1. YMoN₃ (Pna2₁, orthorhombic): r2SCAN formation enthalpy -1.07 eV atom⁻¹
2. GeNbTe₆ (C2/m, monoclinic): HSE06 with spin-orbit coupling calculated E_gap 0.00 eV
3. rhombohedral BiFeO₃ (R3c, rhombohedral): r2SCANh calculated E_gap 3.17 eV
4. AgCuSe₂ (P2₁/c, monoclinic): r2SCAN formation enthalpy -0.08 eV atom⁻¹
5. Mg₂Ga₂S₅ (P3̄m1, trigonal): HSE06+D3 formation enthalpy -1.22 eV atom⁻¹
6. ScHf₄N₄ (I4/m, tetragonal): r2SCAN average volume per atom 12.9 Å3/atom
7. skutterudite Co2Ge3S3 (R-3): HSE06 calculated direct gap E_g^dir 1.40 eV, calculated energy gap including spin-orbit interaction 1.19 eV
8. Sr2ZrN2 (P-3m1): r2SCAN+rVV10 volumetric mass density 5.02 g/cm3, decomposition energy (negative if stable) 116 meV atom⁻¹, atomisation energy per atom 5.09 eV atom⁻¹, Fermi-level density of states 0.35 per eV per atom
9. Ba₄H₆O (P6₃mc, hexagonal), wavelength: 589: HSE06 with independent particles HSE06 absorption coefficient at 589 nm 0 per μm, electronic dielectric constant ε_∞ (HSE06, IPA) 3.45, HSE06 Abbe number 18.7
10. Na₁₅Ba₁₂RhAs₁₆ (P1, triclinic): r2SCAN+rVV10 volumetric mass density 4.58 g/cm3, decomposition energy (negative if stable) 46 meV atom⁻¹, atomisation energy per atom 3.18 eV atom⁻¹, Fermi-level density of states 0.08 per eV per atom
11. LuTaRu₂ (Fm3̄m, cubic): r2SCAN formation enthalpy -0.54 eV atom⁻¹
12. trirutile-type MgTa₂O₆: PBE0 average volume per atom 11.4 Å3/atom; vs experiment: volume 11.38 Å³/atom (diffraction)
13. triclinic CaGe₂O₅: r2SCAN calculated E_gap 3.47 eV
14. LaFe₃Al₂ (Cmmm, orthorhombic): r2SCAN volumetric mass density 5.81 g/cm3, decomposition energy (negative if stable) 123 meV atom⁻¹, atomisation energy per atom 4.35 eV atom⁻¹, Fermi-level density of states 0.72 per eV per atom
15. Pd₁₃Al₂ (5 1 1) surface (C2/m, monoclinic): r2SCAN work function Φ 5.03 eV
16. MnSc₂O₄ (Fd3̄m, cubic): HSE06 highest magnetic moment on any atom 4.14 μ_B, saturation magnetisation μ_0M_s 0.00 T, lowest energy among non-FM spin configurations, referenced to FM -6 meV per magnetic atom
17. Ta₂MoBe₂ (2 2 1) surface (P4/mbm, tetragonal): r2SCAN surface formation energy 3.27 J m⁻²
18. TbDy₂Pd (Pnma, orthorhombic): r2SCAN average volume per atom 27.5 Å3/atom
19. Pt7Ag4 (R-3m): r2SCAN average volume per atom 15.8 Å3/atom
20. Cd₈Te₇S (F4̄3m, cubic): HSE06 with spin-orbit coupling where it matters, averaged at 300 K, over all directions avg. m_h* at the HSE06 level 0.54 mₑ
21. SrGe₇N₁₀ (Pc, monoclinic), element: Sr: a learned potential, harmonic, on a structure that the potential relaxed and DFT didn't minimum optical mode frequency at Γ from a machine-learning force field (MLFF, imaginary modes negative) 39 cm-1, ML-potential frequency of the top Gamma-point phonon excluding the LO shift 993 cm-1, lowest phonon frequency at cell-doubling wavevectors from a machine-learning potential (negative if imaginary) 14 cm-1, largest imaginary phonon frequency from a machine-learning potential (given as negative, 0 if none) 0 cm-1, maximum phonon frequency (machine-learning potential) 1016 cm-1, average vibrational frequency calculated with a machine-learned force field 452 cm-1
22. MgSeO₄ (1 1 2) surface (Cmcm, orthorhombic): r2SCAN+U+rVV10 surface formation energy 0.73 J m⁻²
23. Sc₄InS₆ (Cmcm, orthorhombic): r2SCAN+rVV10 formation enthalpy -1.91 eV atom⁻¹
24. DyNbO4 (C2/c): HSE06 volumetric mass density 7.23 g/cm3, decomposition energy (negative if stable) -103 meV atom⁻¹